First-principles data

La₂Co₃AgSi₄ [C222, orthorhombic] by GGA-PBEsol → isotropic Poisson ratio (VRH) 0.277, longitudinal sound speed in the polycrystalline material 5.583 km s⁻¹, S-wave velocity of the polycrystalline material 3.099 km s⁻¹, Debye temperature Θ_D from the average sound velocity 403.7 K
CdBiP [C2] by PET-MAD-S 1.6 (machine-learned potential) → E_f 0.01 eV/atom
Ga₇AlN₅As₃ [P3m1, trigonal], (0001)-plane biaxial strain: -3% by r²SCAN → softest optical mode frequency at q = 0 (negative if unstable) 48.89 1/cm
FrAu₃S₂ [P3̄m1, trigonal] by PET-MAD-S 1.6 (machine-learned potential) → softest optical mode frequency at q = 0 (negative if unstable) 35.48 1/cm
Sc₄La₃GaO₁₂ [P1̄, triclinic] by GGA-PBEsol → CBM effective mass 1.13 m_0
RbCdIrH₆ [F4̄3m, cubic] by r²SCAN → E_f -0.12 eV/atom
Ga₂Al₃As₃Sb₂ [Imm2, orthorhombic], (001)-plane biaxial strain: +1.5% by HSE → unit cell dimension a 4.217 Å, unit-cell parameter b 4.220 Å, cell length c 28.95 Å, volumetric mass density 4.440 g/cm3, average nearest-neighbor distance ⟨d_NN⟩ 2.545 Å, minimum first-shell distance around As 2.500 Å
orthorhombic tridymite (silicon dioxide) [C222₁, orthorhombic] by r2SCAN-L → V/N 14.6 Å³ per atom; vs measured: volume 15.08 Å³/atom (diffraction)
MgCd₄SeTe₄ [R3m, rhombohedral] by GGA-PBEsol (remark: without LO-TO splitting) → maximum zone-center phonon frequency (no LO-TO splitting) 266 1/cm
SnGe6C [P3m1] by HSE → V/N 21.5 Å³ per atom
NbPtCuAl [F4̄3m, cubic] by r²SCAN → calculated energy gap 0.00 eV
SiCO4 [C2221] by PET-OMAD-S (machine-learned potential) → V/N 10.1 Å³ per atom
CaMg₂CdO₄ [Cmmm, orthorhombic], ε_biax = +3% in the (001) plane, all other strains zero by GGA-PBEsol → energy relative to the unstrained structure 19.95 meV atom⁻¹, mean in-plane stress σ_∥ (positive = tensile) 8.604 GPa
BeZn₃Te₄ [I4̄2m, tetragonal], (001)-plane biaxial strain: -1% by GGA-PBEsol (remark: without LO-TO splitting) → maximum zone-center phonon frequency (no LO-TO splitting) 453 1/cm
Sc₃GaAlN₅ [R3m, rhombohedral] by PET-OMat-S (machine-learned potential) → E_f -1.33 eV/atom
LiBaSb [P4/nmm, tetragonal] by GGA-PBEsol → V/N 29.9 Å³ per atom; vs measured: LiBaSb (P63/mmc): volume 31.22 Å³/atom (293 K, diffraction)
TlSe-type KInS₂ by r²SCAN → unit cell dimension a 7.809 Å, cell length c 6.717 Å, volumetric mass density 3.535 g/cm3, average nearest-neighbor distance ⟨d_NN⟩ 2.713 Å; vs measured: a = 7.769, c = 6.672 Å (TlSe type, normal conditions)
magnesium germanium phosphide [P4̄m2, tetragonal], -1% [100] uniaxial strain by GGA-PBEsol → V/N 21.7 Å³ per atom
bismuth scandate [R3c, rhombohedral] by PET-MAD-S 1.6 (machine-learned potential) → V/N 13.7 Å³ per atom; vs measured: BiScO3 (C2): volume 13.73 Å³/atom (diffraction)
CoPt₃O₆ [Cmmm, orthorhombic], under 4 GPa by SevenNet-0 (machine-learned potential) (remark: not the ground state) → V/N 11.4 Å³ per atom
InGeO₃ [P3̄1m, trigonal] by WC → reciprocal of the direction-averaged inverse hole effective mass 0.771 m_0
Li₂Na₂ZrS₃Se [P1, triclinic] by PET-OMat-S (machine-learned potential) → softest optical mode frequency at q = 0 (negative if unstable) 45.99 1/cm
Ta₂WIr [Fm3̄m, cubic] by AM05 → V/N 16.0 Å³ per atom
Ru₂Cu₂Zn₃Cd [Fmmm, orthorhombic], (001)-plane biaxial strain: +2% by HSE → calculated energy gap 0.00 eV